We ran SevenNet-0 (machine-learned potential) on NaScRuH₆ in F-43m and found that its shear modulus (Hill average) is 28.89 GPa, its Young's modulus (Hill average) is 76.27 GPa, its elastic constant C11 is 102.5 GPa, its elastic constant C12 is 54.52 GPa, its elastic constant C44 is 32.71 GPa and its Poisson's ratio (Hill average) is 0.320.
We ran mTASK on MgMnSe₂ in P-4m2 (-1% biaxial strain in the (001) plane) and found that its hole mass (harmonic mean over directions) is 0.531 m_e.
We ran MACE-MPA-0 (machine-learned potential) on Ag₂AuAl in P4/mmm and found that its shear modulus (Hill average) is 20.68 GPa, its Young's modulus (Hill average) is 57.63 GPa, its elastic constant C11 is 125.3 GPa, its elastic constant C12 is 65.07 GPa, its elastic constant C13 is 83.91 GPa and its elastic constant C33 is 98.12 GPa.
When AtIBr₂ in Cmc2₁ is calculated with r²SCAN+D4, the hole mass (harmonic mean over directions) is 1.709 m_e.
We ran r²SCAN on PdAuAg₂Sn₆ in P2 and found that its volume is 23 Å³ per atom.
We ran CHGNet 0.3.0 (machine-learned potential) on NaAgCdSeS in P3m1 (+1.5% uniaxial strain along [1-100]) and found that its energy relative to the unstrained cell is 0.010 meV/atom and its uniaxial stress, positive in tension is 0.106 GPa.
We ran HSE06 on Y2NiPdAs2 in Pmc21 (+0.8% uniaxial strain along [010]) and found that its calculated band gap is 0.0 eV.
We ran r²SCAN on Zr8Cu2AsP in P4/m (at 5 GPa) and found that its change in volume is -3.701 %.
We ran MN12-SX on Ba₃BiO in Pm-3m and found that its calculated band gap is 0.0 eV.
We ran r²SCAN on BeSrCaFeO₆ in F-43m and found that its density is 3.863 g/cm³, its mean distance to the nearest neighbour is 2.035 Å, its lattice constant a is 7.916 Å and its mean distance from the Be site to its 12 nearest neighbours is 2.805 Å.
When Hf₂Zr₂CN₃ in P3m1 (+3% biaxial strain in the (0001) plane) is calculated with r²SCAN, the density of states within about 0.2 eV of the Fermi level is 0.242 states/eV per atom and the mean in-plane stress, positive in tension is 16.95 GPa.
We ran r²SCAN+D3(BJ) on LuHBrI in P-3m1 and found that its bulk modulus is 29 GPa.
We ran r²SCAN on Mn₄Fe₂PbGa in P-4m2 (remark: not the ground state) and found that its density of states within about 0.2 eV of the Fermi level is 0.624 states/eV per atom, its spin polarisation near the Fermi level is -45.47 % and its largest spin moment on one atom is 3.431 μB.
When Pb₂ScBiO₆ in Fm-3m is calculated with RS-DDH, the calculated smallest direct gap is 3.644 eV.
We ran rMS-RPBEl on Lu3ScSb4 in Pm-3m (+3% uniaxial strain along [111], other dimensions held) (remark: doubtful) and found that its extinction coefficient at 589 nm is 2.176.
We ran r²SCAN on Au₆InAl in P4/mmm and found that its energy of formation is -0.1 eV per atom.
When zinc-blende CdSe in F-43m is calculated with HSE06, the volume is 29 Å³ per atom. In experiments on CdSe (P63mc), the volume is 28.05 Å³/atom (diffraction).
We ran r²SCAN+D3(BJ)-ATM on C₂F₃N in P2₁/c (at 1.5 GPa) (remark: doubtful) and found that its hole mass (harmonic mean over directions) is 5.600 m_e.
When Sn2BiAsSe2S3 in Cm is calculated with PET-OMat-S (machine-learned potential), the lowest optical phonon at the zone centre (negative if imaginary) is -46.11 cm⁻¹.
When InBi2Te4 in Pbam is calculated with HSE06, the calculated band gap is 0.0 eV.
We ran GGA-PBEsol on TiTaMoIr in F-43m and found that its density of states within about 0.2 eV of the Fermi level is 0.301 states/eV per atom, its mean Fermi velocity is 4.133 10⁵ m/s, its shear modulus (Hill average) is 121.0 GPa, its Young's modulus (Hill average) is 313.2 GPa, its elastic constant C11 is 462.1 GPa and its elastic constant C12 is 148.4 GPa.
When D019 MoCo₃ in P6₃/mmc (-3% uniaxial strain along [1-100]) is calculated with LDA, the density of states within about 0.2 eV of the Fermi level is 1.050 states/eV per atom, the spin polarisation near the Fermi level is 0.68 % and the largest spin moment on one atom is 0.096 μB.
When SrPd₂CdAl in I-4m2 is calculated with GGA-PBEsol, the volume is 21 Å³ per atom.
We ran r²SCAN on Cd5S4Te in I-4 and found that its energy of formation is -0.7 eV per atom.